rhombohedral Hg₃BeS₂Te₂ [No. 160] / HSEsol / calculated band gap Eg 0.0 eV
CaYB2O6 [R-3], on the lattice of BaYB2O6 / HSE06 / calculated band gap Eg 0.0 eV
trigonal Cs₃Br₂I [No. 164], with the lattice vectors of Cs₃Cl₂I / HSEsol / calculated band gap Eg 4.9 eV
orthorhombic B₄N₂PAs [No. 25] / Hartree-Fock+SOC / calculated band gap Eg 7.1 eV
monoclinic Y₂Ge₂O₇ [No. 12], under biaxial strain of +2% in the (001) plane / evGW0@r2SCAN / calculated band gap Eg 6.6 eV
BaCa3O4 [Cmmm] / DSH / calculated band gap Eg 5.8 eV
rhombohedral GaAl₆P₃As₄ [No. 160] / GAM / calculated band gap Eg 1.5 eV
Al4P2AsSb [R3m], -1.5% biaxial strain in the (0001) plane / HSE06 / calculated band gap Eg 0.6 eV
hexagonal TeAsCl [No. 186] / LDA+SOC / calculated band gap Eg 0.8 eV
orthorhombic BeSiN₂, under 10 GPa pressure / PBEsol / calculated band gap Eg 4.9 eV
trigonal AlInScN₃ [No. 156], under 8 GPa pressure / DD-PBE0 / calculated band gap Eg 2.6 eV
trigonal Se [P3121], -2.25% biaxial strain in the (10-10) plane / vdW-DF2 / calculated band gap Eg 0.9 eV; vs experiment: unstrained Se (gray, helical chains, P3121): band gap 1.84 eV
orthorhombic Ti₂HfN₂ [No. 71], under 7.5 GPa pressure / HISS / calculated band gap Eg 0.0 eV
orthorhombic Ir₂W [No. 63], with the lattice vectors of WNi₂ / HSE06 / calculated band gap Eg 0.0 eV
triclinic InNa₂SbIBr₅ [No. 1] / r2SCANh / calculated band gap Eg 2.4 eV
rhombohedral TaCu₃S₃Te [No. 160] / HSE06 / calculated band gap Eg 2.5 eV
cubic SrBa₂SO₆ [No. 225], under 4.5 GPa pressure / HSE06 / calculated band gap Eg 5.8 eV
β-cristobalite SiO₂ [No. 122], under biaxial strain of -0.8% in the (001) plane / HSE06 / calculated band gap Eg 7.6 eV; vs experiment: unstrained SiO2 (quartz, P3121): band gap 9.0 eV (approximate)
Co2AgAl [P3m1] / PBEsol / calculated band gap Eg 0.0 eV
hexagonal TiS₂ [No. 186] / HSE06+D3(BJ) / calculated band gap Eg 0.5 eV; vs experiment: TiS2 (CdI2 type, P-3m1): band gap 0.3 eV (single crystal)
monoclinic In₂AgLiSe₂S₂ [No. 5] / HSE06 / calculated band gap Eg 2.1 eV
cubic AuBe₂ [No. 227] / SCAN / calculated band gap Eg 0.0 eV
InS [R3m], -2.4% biaxial strain in the (0001) plane / HSE06+D3(BJ) / calculated band gap Eg 2.2 eV; vs experiment: unstrained InS (β, orthorhombic, Pnnm): band gap 2.07 eV (indirect)
ZrMoN2 [Amm2] / HSE06 / calculated band gap Eg 0.0 eV
cubic InAgIrZr [No. 216], with the lattice vectors of ZrIrCuIn / HSE06 / calculated band gap Eg 0.0 eV
orthorhombic SnCa₂Se₂S [No. 44], under biaxial strain of +0.75% in the (001) plane / HSE06 / calculated band gap Eg 1.8 eV
SnGe2SiS8 [P-4], on the lattice of SnGe2SiSe8 / sX-LDA / calculated band gap Eg 2.9 eV
tetragonal Au₄TiSc₃ [No. 123] / PBEsol+DMFT / calculated band gap Eg 0.0 eV
cubic IrTaGe [No. 216] / rev-vdW-DF2 / calculated band gap Eg 0.9 eV; vs experiment: band gap 1.64 eV (cubic half-Heusler (LiAlSi-type), ceramic, 300 K, UV-vis diffuse reflectance)
hexagonal YHBr₂ [No. 194] / LDA (VWN) / calculated band gap Eg 3.2 eV
tetragonal GaAl₄Ni [No. 123] / HSE06 / calculated band gap Eg 0.0 eV
Si [Ia-3] / GAM / calculated band gap Eg 0.0 eV; vs experiment: band gap 0.03 eV (BC8, direct)